Simulation summary

- Ga₂Al₃S₈ (C2/m): r2SCAN mean first-shell distance ⟨R⟩ for the S site 2.374 Å
- HgCd₄S₂Se₃ (R3m): PET-OMat-S (machine-learned potential) enthalpy of formation -0.53 eV/atom
- Mg₃ZnSe₄ (P4̄3m), P = 10 GPa: PBEsol theoretical energy band gap 2.63 eV
- AlB2-type VB₂ (P6/mmm): PBEsol phonon-limited in-plane resistivity ρab at room temperature 8.196 micro-ohm cm, ρc (phonon-limited, 300 K) 6.164 micro-ohm cm, λep 0.299, mean free path of electrons at room temperature 10.10 nm [experimental value: resistivity = 16 μΩ cm (AlB2 type, 293 K), resistivity = 13 μΩ cm (295 K, handbook value)]
- YCrF₆ (R3̄), (0001) plane strained biaxially by -4.5%: PBE0 wavenumber of the lowest-lying optical phonon at the Brillouin zone centre (negative if imaginary) 77.32 1/cm
- Y₂Ir₂In (Immm): PBEsol Debye temperature derived from elastic moduli 236.8 K
- SrPdP (I41md), -1.5% uniaxial strain along [100]: MACE-MPA-0 (machine-learned potential) wavenumber of the lowest-lying optical phonon at the Brillouin zone centre (negative if imaginary) 81.80 1/cm
- B2 CoGa (Pm3̄m): HSE06 volume per atom 11.4 Å³/atom [experimental value: volume = 11.98 Å³/atom (diffraction)]
- VSe (P-6m2): PBEsol volume per atom 14.9 Å³/atom [experimental value: VSe (P63/mmc): volume = 16.59 Å³/atom (diffraction)]
- TiRh2Al3 (P4/mmm), +1.5% biaxial strain in the (001) plane, other dimensions held: PET-OMat-S (machine-learned potential) wavenumber of the lowest-lying optical phonon at the Brillouin zone centre (negative if imaginary) 101.9 1/cm
- Mg2C (Fm-3m), -1.5% biaxial strain in the (001) plane: r2SCAN ΔE vs. the undeformed cell 5.733 meV per atom, direction-averaged in-plane stress σip (positive for tension) -4.761 GPa
- AcAgOS (P4/nmm): vdW-DF-cx enthalpy of formation -2.14 eV/atom
- Y2SiTe (P4/mmm): HSE06 enthalpy of formation -1.20 eV/atom
- gamma′-Ni₃Al, (001) plane strained biaxially by +0.8%: r2SCAN (remark: without LO-TO splitting) top zone-centre optical mode 344 1/cm
- GeSi₅ (I4̄m2), P = 1 GPa: r2SCAN (remark: doubtful: two programs disagree under PBEsol) lattice thermal conductivity parallel to c (300 K) 58.68 W/m-K
- Zn₃Te₂Cl₂ (I2₁3): PET-MAD-S 1.6 (machine-learned potential) enthalpy of formation -0.78 eV/atom
- In₂Ga₂N₃Sb (R3m), P = 16 GPa: HSE12 theoretical energy band gap 0.00 eV
- Lu₆TeS₁₂ (R3̄): PET-OMat-S (machine-learned potential) Hill-averaged shear modulus GH 13.88 GPa, aggregate Young's modulus Y (VRH) 38.98 GPa, elastic modulus C11 98.17 GPa, elastic modulus C12 64.28 GPa, elastic modulus C13 50.23 GPa, elastic modulus C33 87.84 GPa
- Br3F (Cmc21): r²SCAN+D3(BJ) enthalpy of formation -0.49 eV/atom
- Y₆CN₂O₃ (C2/m): AM05 theoretical energy band gap 0.00 eV
- WZrMo₂S₈ (P6̄m2): HSE06+D3(BJ) volume per atom 17.7 Å³/atom
- LiAuAl₂S₄ (I4̄): PBEsol average electron effective mass 0.24 m₀
- In₇PSb₆ (I4̄m2): r²SCAN+SOC enthalpy of formation -0.24 eV/atom
- BaZnNiGa (R3m): MACE-MPA-0 (machine-learned potential) Hill-averaged shear modulus GH 15.51 GPa, aggregate Young's modulus Y (VRH) 41.98 GPa, elastic modulus C11 100.9 GPa, elastic modulus C12 50.98 GPa, elastic modulus C13 17.00 GPa, elastic modulus C33 73.23 GPa